According to PET-OMAD-S (machine-learned potential), tetragonal CuNb2Sb3 in #115 has a C44 of 77.64 GPa, a ν_H of 0.266, a polycrystalline longitudinal elastic wave velocity v_l of 4.978 km/s, a transverse elastic wave velocity in the polycrystal of 2.812 km/s and a Debye temperature from elastic constants of 347.3 K.

At the r2SCANh level, triclinic N in #2 shows a calculated E_g of 8.40 eV. In the lab, N2 (Pa-3) shows an optical gap of 8.5 eV (film, 6 K, VUV absorption).

At the DFT-HSE06 level, orthorhombic Y2TaP3O in #71 (remark: without LO-TO splitting) shows a highest optical phonon frequency at Γ of 523 cm-1.

According to DFT-PBEsol, Cu3SbTe4 in Fmm2 (I-42m order) has a density of states N(E) averaged over approximately E_F ± 0.4 eV of 0.401 states/eV per atom.

According to MACE-MPA-0 (machine-learned potential), VFeGaC in P-3m1 has a K_0 of 168 GPa.

At the DFT (LDA) level, monoclinic Ga5AlP4As2 in #8 (remark: doubtful: it includes the strain energy of another functional's geometry) shows an enthalpy of formation of -0.40 eV per atom.

According to DFT-PBEsol, tetragonal Na2SiMoN4 in #82 (+4.5% biaxial strain parallel to (001), zero out-of-plane strain) (remark: doubtful) has a harmonic mean of the directional hole effective masses of 1.775 m0.

According to DFT-r2SCAN, tetragonal Mg2Y3 in #123 (at p = 6 GPa) has a mean atomic volume of 25.7 Å^3/atom.

At the SevenNet-l3i5 (machine-learned potential) level, rhombohedral Zr2GaB in #166 (+1% biaxial strain parallel to (11-20)) shows a strain energy per atom of 1.633 meV per atom and a mean in-plane stress σ_∥ (positive = tensile) of 1.413 GPa.

According to r2SCAN+D3(BJ), SnW2O8 in P-3m1 has a mean atomic volume of 15.6 Å^3/atom.

At the DFT-r2SCAN level, CdIn2GeP4 in I-42m shows a CBM effective mass of 0.09 m0.

According to RS-DDH, triclinic NO2 in #2 (at p = 4.5 GPa) has a calculated direct gap E_g,dir of 5.688 eV.

According to DFT-r2SCAN, CuTi in Pm-3m (on the lattice of CuHf) has a density of states N(E) averaged over approximately E_F ± 0.2 eV of 0.653 states/eV per atom, a Fermi-surface average of v_F of 3.526 10⁵ m/s, a degree of spin polarisation around E_F of -5.26 %, a shear modulus (VRH average) of 31.13 GPa, a VRH-averaged elastic modulus E of 81.09 GPa and a C11 of 90.25 GPa. Experimentally, unstrained CuTi (amorphous) has a Young's modulus of 98.6 GPa.

At the DFT-PBEsol level, cubic CrFe4Rh in #216 (remark: doubtful) shows a density of states N(E) averaged over approximately E_F ± 0.2 eV of 0.835 states/eV per atom, a degree of spin polarisation around E_F of 19.09 %, a largest atomic spin magnetic moment of 2.180 μB, a magnetocrystalline anisotropy energy (positive for an easy axis) of 0.000 meV per atom, a volumetric magnetocrystalline anisotropy K_mc (positive for easy axis, negative for easy plane) of 0.000 MJ/m³ and a m_L (most magnetic element) of 0.009 μB.

According to DFT (LDA), monoclinic Ta2O5 in #12 (remark: doubtful) has a harmonic mean of the directional hole effective masses of 2.117 m0.

At the r2SCAN+rVV10 level, monoclinic MoSe2 in #12 shows a K_0 of 46 GPa. Measurements on MoSe2 (P63/mmc) find a bulk modulus of 45.7 GPa.